First-principles data

crystal; symmetry; system; theory; remark; result; measured
RuMoCN; Amm2; -; HISS; -; DOS near EF (about ±0.2 eV) 0.273 states/eV per atom; -
PbCr2I6; C2/m; -; rVV10; -; "DOS near EF (about ±0.2 eV) 0.787 states/eV per atom; spin polarization around the Fermi energy 100 %; maximum atom-resolved spin moment 3.786 Bohr magnetons"; -
Ta2PtCu3; R-3m; -; LDA; -; DOS near EF (about ±0.2 eV) 1.127 states/eV per atom; -
TaAg2In; P4mm; fixed ZrAg2In cell; LDA; -; "DOS near EF (about ±0.2 eV) 0.460 states/eV per atom; mean Fermi velocity ⟨vF⟩ 5.651 10⁵ m/s"; -
L12 CoPt3; -; -1.5% equibiaxial strain in (001); LDA; -; "DOS near EF (about ±0.2 eV) 1.437 states/eV per atom; mean Fermi velocity ⟨vF⟩ 3.086 10⁵ m/s; spin polarization around the Fermi energy -40.90 %; maximum atom-resolved spin moment 1.964 Bohr magnetons"; unstrained CoPt3 (Cu3Au type, Pm-3m): ordered moment = 1.64 μB (for Co, atomically ordered)
HfRhPdSn; F-43m; -; r2SCAN; -; "DOS near EF (about ±0.2 eV) 0.541 states/eV per atom; mean Fermi velocity ⟨vF⟩ 4.259 10⁵ m/s; polarization-averaged intraband plasma energy 3.886 eV; direction-averaged ρλ 14.55 10⁻¹⁶ Ω m²"; -
ordered ZrS1.5Te0.5; P3m1; +1% biaxial strain in (0001), no Poisson relaxation; LAK; -; DOS near EF (about ±0.2 eV) 0.188 states/eV per atom; -
La3In2; Immm; -3.6% equibiaxial strain in (010); BLYP; doubtful: it relaxed to a cell whose proportions differ from the given one's by over 8%; "DOS near EF (about ±0.2 eV) 1.155 states/eV per atom; ΔE vs. the undeformed cell 17.53 meV atom⁻¹; mean in-plane normal stress in the tension-positive convention -2.297 GPa"; -
Au5Ag; Cmmm; +1% strain along [010], no Poisson relaxation; r2SCAN; -; "DOS near EF (about ±0.2 eV) 0.266 states/eV per atom; ΔE vs. the undeformed cell 0.844 meV atom⁻¹; uniaxial stress (+ tensile, − compressive) 1.597 GPa"; -
RuCo2Al3; P4/mmm; -; LDA; -; DOS near EF (about ±0.2 eV) 0.435 states/eV per atom; -
Cu4BP; P4/mmm; fixed Ni4BP cell; r2SCAN; -; "DOS near EF (about ±0.2 eV) 0.358 states/eV per atom; polarization-averaged intraband plasma energy 8.491 eV; bare in-plane plasma frequency ωp,ab 8.592 eV; free-carrier plasma energy in the c direction 8.286 eV; direction-averaged ρλ 6.162 10⁻¹⁶ Ω m²; basal-plane ρλ 5.977 10⁻¹⁶ Ω m²"; -
ordered In0.5Al0.5Zr3; P4/mmm; -; WC; -; DOS near EF (about ±0.2 eV) 0.775 states/eV per atom; -
WPt2Cu; P4/mmm; -; mBEEF; -; "DOS near EF (about ±0.2 eV) 0.427 states/eV per atom; mean Fermi velocity ⟨vF⟩ 5.969 10⁵ m/s"; -
InNiBi; F-43m; fixed InNiSb cell; PBEsol; -; "DOS near EF (about ±0.2 eV) 0.376 states/eV per atom; mean Fermi velocity ⟨vF⟩ 8.079 10⁵ m/s; maximum atom-resolved spin moment 0.000 Bohr magnetons"; -
B19 TiAu; Pmma; +0.5% equibiaxial strain in (001); rVV10; -; "DOS near EF (about ±0.2 eV) 0.941 states/eV per atom; mean Fermi velocity ⟨vF⟩ 2.905 10⁵ m/s; spin polarization around the Fermi energy 22.40 %; maximum atom-resolved spin moment 0.693 Bohr magnetons; ΔE vs. the undeformed cell 0.390 meV atom⁻¹; mean in-plane normal stress in the tension-positive convention 0.890 GPa"; TiAu (Pmma): ordered moment = 0.15 μB (for Ti, at 2 K, by neutron diffraction, on a polycrystal)
Hf2TiSe6; R-3; -1.5% equibiaxial strain in (0001); vdW-DF3-opt1; -; DOS near EF (about ±0.2 eV) 0.128 states/eV per atom; -